| Formula | Space group | System | observed | Theory | Remark | Calculated energy gap [eV] |
|---|---|---|---|---|---|---|
| Bi6Cu3S10I | Pnma | on the r2SCAN structure | - | HSE06 | - | 1.37 |
| B2 cesium auride | - | with r2SCAN cell and atomic positions | optical gap = 2.6 eV (CsCl type, 298 K) | LC-ωPBE | - | 4.45 |
| tin(IV) fluoride (SnF4) | I4/mmm, no. 139 | - | - | r²SCAN0 | - | 7.18 |
| NaSc(SeO3)2 | Pnma, no. 62 | with r2SCAN cell and atomic positions | optical gap = 5.5 eV (298 K, UV-vis diffuse reflectance) | G₀W₀@r²SCAN, plus r²SCAN's shift by spin-orbit coupling | - | 6.62 |
| calciotantite (CaTa4O11) | - | - | band gap = 4.4 eV (powder) | r2SCAN | - | 4.08 |
| YCd4O(BO3)3 | Cm, no. 8 | - | - | HSE06+D3 | - | 3.83 |
| BiMg2VO6 | Pnma, no. 62 | - | - | r²SCAN, corrected for spin-orbit coupling | - | 3.54 |
| Hg3AsS4Cl | P63mc, no. 186 | - | band gap = 2.41 eV (optical absorption) | r²SCANh | - | 2.33 |
| Ba4Ge3S9Cl2 | P63, no. 173 | - | band gap = 2.91 eV (hexagonal) | vdW-DF3-opt2 | - | 2.38 |
| boron antimonide (BSb) | F-43m, no. 216 | with r2SCAN cell and atomic positions | - | PBE0 | - | 1.88 |
| Na2In2GeS6 | Cc, no. 9 | lattice parameters and atomic positions from r2SCAN+rVV10 | band gap = 3.17 eV (powder, 298 K, UV-vis diffuse reflectance) | QSGW | - | 4.63 |
| TeI4 | I41/amd | on the r2SCAN+rVV10 structure | - | LAK | - | 1.86 |
| Ba2BiInS5 | Cmc21, no. 36 | lattice parameters and atomic positions from r2SCAN+rVV10 | band gap = 1.55 eV | CAM-B3LYP | - | 4.80 |
| RbSb | P212121 | - | band gap = 0.88 eV | PBE0 | - | 1.73 |
| copper diphosphide (CuP2) | P21/c, no. 14 | - | band gap = 1.51 eV (optical absorption edge at room temperature) | rVV10 | - | 0.82 |
| calcium tantalum oxynitride (CaTaO2N) | Pmc21, no. 26 | - | CaTaO2N (orthorhombic perovskite, Pnma): band gap = 2.4 eV (powder, diffuse reflectance) | rev-vdW-DF2 | - | 1.65 |
| CdI2-type germanium diiodide | - | - | band gap = 2.59 eV (optical measurement) | rVV10 | - | 1.83 |
| eulytite-type bismuth germanate | - | with r2SCAN cell and atomic positions | band gap = 4.1 eV (eulytite, 298 K, approximate) | r²SCAN0 | - | 6.02 |
| lithium perchlorate (LiClO4) | Pnma, no. 62 | - | - | r²SCAN+rVV10 | - | 7.01 |
| GaF3 | R-3c | on the r2SCAN structure | band gap = 9.8 eV | QSGW with the vertex | - | 11.69 |
| strontium magnesium fluoride (SrMgF4) | P21, no. 4 | - | - | MS2 | - | 7.23 |
| wolframite nickel tungstate | - | at the r2SCAN+U geometry | band gap = 2.97 eV (wolframite) | HISS | - | 4.81 |
| osmium sesquisilicide (Os2Si3) | Pbcn, no. 60 | - | band gap = 2.3 eV (Ru2Si3 type, orthorhombic, 300 K, direct) | HSEsol | - | 1.46 |
| CsGdHgSe3 | Cmcm, no. 63 | - | band gap = 2.54 eV (orthorhombic, single crystal, (010) face) | LAK | - | 2.02 |
| mercurous sulfate (Hg2SO4) | P2/c, no. 13 | - | - | r²SCAN0 | - | 4.16 |
| orthorhombic lithium gallium selenide | - | - | band gap = 3.34 eV (single crystal, 298 K) | vdW-DF3-opt2 | - | 2.00 |
| scheelite-type barium molybdate | - | with r2SCAN cell and atomic positions | optical gap = 4.3 eV (scheelite, powder, solid-state synthesis at 900 C, crystallite size 154 nm, UV-Vis absorption) | HLE17 | - | 4.13 |
| BaHgS2 | Pmc21 | on the r2SCAN+rVV10 structure | - | PBEsol-1/2 | - | 1.85 |
| Tl2Hg3S4 | C2/c, no. 15 | lattice parameters and atomic positions from r2SCAN+rVV10 | optical gap = 2.05 eV (at an unstated temperature) | PBE0 | - | 2.98 |
| tetrapotassium hexaniobate (K4Nb6O17) | Pna21, no. 33 | - | band gap = 3.3 eV | PBE | - | 2.84 |
| rock-salt LiCl | Fm-3m | on the r2SCAN structure | band gap = 9.4 eV (NaCl structure) | DD-RSH-CAM | - | 9.72 |
| NaSmP2S6 | P21/c | on the r2SCAN structure | - | DD-RSH-CAM | 4f levels left out | 4.40 |